Computed values

Calculations on Pb<sub>6</sub>CdSe<sub>7</sub> (I4/mmm) (under biaxial strain of +1% in the (110) plane, other dimensions fixed) with GW (G₀W₀@r²SCAN) (remark: doubtful: the step to a band edge, which was taken from another method's bands, may not hold here) yield a calculated band gap of 0.96 eV. With sX-LDA, we obtain for LaBiO<sub>2</sub>Te (I4mm) a calculated band gap of 1.22 eV. Calculations on Ga<sub>2</sub>B<sub>4</sub>As<sub>3</sub>Sb<sub>3</sub> (P3m1) with HSE06 yield a calculated band gap of 0.86 eV. Calculations on NaK2F3 (I4/mmm) with HSE06 yield a calculated band gap of 8.03 eV. Calculations on Ba<sub>2</sub>SrAs<sub>2</sub> (P-3m1) ((0001)-plane biaxial strain: -0.75%) with HSE06 yield a calculated band gap of 1.02 eV. Calculations on CuSiAsS (R3m) with HSE06 yield a calculated band gap of 1.01 eV. With LDA, we obtain for CuGeP<sub>2</sub> (I-42d) (under biaxial strain of +2% in the (001) plane, other dimensions fixed) a calculated band gap of 0.00 eV. Calculations on HfZr<sub>2</sub>MoN<sub>4</sub> (Pmmm) with GAM yield a calculated band gap of 0.00 eV. In experiments on ZnSe (F-43m), the band gap is 2.58 eV (298 K). With HSE06, we obtain for zinc-blende ZnSe (F-43m) a calculated band gap of 2.43 eV. Calculations on Li<sub>3</sub>Sc<sub>3</sub>Ag<sub>3</sub>Al<sub>2</sub>Ga (Imm2) with HSE06 (remark: doubtful: the gap is so narrow that the bands may be crossed or inverted) yield a calculated band gap of 0.08 eV. With HISS, we obtain for Ca<sub>6</sub>Ni<sub>3</sub>Pd<sub>2</sub>Rh (Immm) a calculated band gap of 0.00 eV. Experiment gives HfTiO4 (orthorhombic, Pbcn) an optical gap of 3.42 eV (film, annealed, indirect allowed transition, XPS Hf:Ti 0.38:0.62, optical absorption). With MN12-L, we obtain for hafnium titanate (P2/c) a calculated band gap of 3.70 eV. As measured, unstrained HgSe (F-43m) has a band gap of 0.0 eV (zero-gap material). With SCAN, we obtain for zinc-blende HgSe (F-43m) (-3% biaxial strain in the (111) plane) a calculated band gap of 0.00 eV. With HSE06, we obtain for MgCdSe2 (P-4m2) (on the lattice of MgCdS2) a calculated band gap of 2.95 eV. With PBEsol, we obtain for Cd4HgSe5 (R3m) (remark: doubtful: the gap is so narrow that the bands may be crossed or inverted) a calculated band gap of 0.02 eV. Calculations on disilicon dinitride oxide (Cmc2<sub>1</sub>) with HSE06 yield a calculated band gap of 6.64 eV. In experiments on unstrained Ga2PAs (alloy, F-43m), the band gap is 2.0 eV (300 K). Calculations on Ga<sub>2</sub>PAs (P3m1) ((0001)-plane biaxial strain: +0.5%) with r²SCANh yield a calculated band gap of 1.70 eV. With HSE06, we obtain for B<sub>5</sub>PAsSb<sub>3</sub> (R3m) a calculated band gap of 1.12 eV. Calculations on Be<sub>2</sub>SeTe (I-42d) with HSE06 yield a calculated band gap of 2.97 eV. Calculations on HfZrTiTe6 (P3m1) with HSE06+D3(BJ) yield a calculated band gap of 0.00 eV. Calculations on Ga<sub>7</sub>P<sub>5</sub>Sb<sub>2</sub> (R3m) with HSE06 yield a calculated band gap of 0.53 eV. In the lab, unstrained Si (BC8, Ia-3) shows a band gap of 0.03 eV (direct). With TPSS, we obtain for BC8 silicon (uniaxially strained by +3% along [001]) a calculated band gap of 0.00 eV. When Rh (phase not stated) is measured, the band gap is 0 eV (a metal, no gap). Calculations on Rh (I4/mmm) with HSE06 yield a calculated band gap of 0.00 eV. Calculations on NiAl2 (P21/m) with LDA yield a calculated band gap of 0.00 eV. With MN12-SX, we obtain for Ir<sub>5</sub>Al<sub>3</sub> (Cmmm) a calculated band gap of 0.00 eV. With PBEsol, we obtain for Mo<sub>3</sub>Cu (P2/m) (same cell size and shape as Mo<sub>3</sub>Ag) a calculated band gap of 0.00 eV. Calculations on SiTiN<sub>2</sub>O (I4mm) with r²SCAN yield a calculated band gap of 2.34 eV. Calculations on ScNi<sub>5</sub> (F-43m) ((111)-plane biaxial strain: -0.8%) with MVS yield a calculated band gap of 0.00 eV. Calculations on Cu<sub>2</sub>CdTiS<sub>2</sub>Se<sub>2</sub> (C2) with MS-PBEl yield a calculated band gap of 0.73 eV. Calculations on Y<sub>2</sub>Cu<sub>2</sub>Sn (Cmmm) with HSE06 yield a calculated band gap of 0.00 eV. With HSE06, we obtain for CaZn<sub>3</sub>SeTe<sub>3</sub> (R3m) (at p = 4 GPa) a calculated band gap of 2.52 eV. When unstrained NbO2 (I41/a) is measured, the band gap is 0.88 eV. With PBEsol, we obtain for niobium dioxide (P4<sub>2</sub>/mnm) (same cell size and shape as TiO<sub>2</sub>) a calculated band gap of 0.00 eV.